Calculations on a sheet of W2MoS6 (+0.5% biaxial strain in its plane) with DFT-PBEsol yield a mean distance to the nearest neighbour of 2.398 Å, a height between the outermost atoms of 3.123 Å, a shortest distance from S to its first shell of neighbours of 2.394 Å and a longest distance from S to its first shell of neighbours of 2.404 Å.
With DFT-r2SCAN, we obtain for WSe3 [P4/nmm, tetragonal] (remark: doubtful: it includes the strain energy of another functional's geometry) a formation energy of 0.14 eV per atom.
With DFT-PBEsol, we obtain for Pb3SnO [Pm-3m, cubic] a lowest optical phonon at the zone centre (negative if imaginary) of 32.10 cm⁻¹.
With HSE06@PBE, we obtain for ordered In0.75Ga0.25P0.5As0.5 [Cm, monoclinic] a calculated smallest direct gap of 0.848 eV.
With DFT-PBEsol, we obtain for InP (remark: doubtful) a static dielectric constant of 15.9. When it is measured, the static permittivity is 12.4 (zincblende, 298 K).
Calculations on Y2Pb2O7 [Fd-3m, cubic] with AM05 yield a calculated band gap of 0.00 eV.
Calculations on AlScO3 [Pnma, orthorhombic] with DFT-HSE06 yield a calculated smallest direct gap of 5.175 eV.
With PBE+D3(BJ), we obtain for ZrPtS4 [P2/m, monoclinic] a density of 5.817 g/cm³, a mean distance to the nearest neighbour of 2.451 Å, a lattice constant a of 5.627 Å, a lattice constant b of 3.610 Å, a lattice constant c of 5.833 Å and a β of the conventional cell of 92.88 °.
Calculations on ordered Mg0.4Zn0.6O [Cm, monoclinic] with AM05 (remark: doubtful: it includes the strain energy of another functional's geometry) yield a formation energy of -1.91 eV per atom.
With revPBE, we obtain for LaMn2Ni3 [P6/mmm] (remark: doubtful: it includes the strain energy of another functional's geometry) a formation energy of -0.14 eV per atom.
With PET-OMAD-S (machine-learned potential), we obtain for YAlN2 [P4/mmm, tetragonal] (at 3 gigapascals) an elastic constant C44 of 135.0 GPa.
With B3PW91, we obtain for ordered Ge0.875Sn0.125 [P3m1, trigonal] (remark: doubtful: the result may have an error that comes from the set-up or the analysis) a calculated band gap of 0.00 eV. As measured, Ge0.875Sn0.125 (alloy, Fd-3m) has a band gap of 0.44 eV (film, 295 K, micro-photoluminescence peak of the direct band-edge emission).
Calculations on Ba3GeSe4 [P4/mmm, tetragonal] (with the lattice vectors of Pb3GeSe4) with DFT-r2SCAN yield a mean distance to the nearest neighbour of 2.928 Å and a mean distance from the Ba site to its 6 nearest neighbours of 3.057 Å.
Calculations on Lu4Ti3O12 [R-3, rhombohedral] (at 16 gigapascals) with DFT-PBEsol yield a volume of 10.1 Å³ per atom.
Calculations on ordered Zn0.5Hg0.5Se0.25Te0.75 [Pmm2, orthorhombic] with Stillinger-Weber (force field) yield a volume of 29.4 Å³ per atom.
Calculations on ordered Cd0.5Zn0.5Se0.5S0.5 [Pmm2, orthorhombic] (-3% biaxial strain parallel to (001), zero out-of-plane strain) with LDA (VWN) yield a calculated band gap of 0.75 eV. In experiments on Cd0.5Zn0.5Se0.5S0.5 (wurtzite, P63mc), the band gap is 2.43 eV (film, 300 K, optical transmission).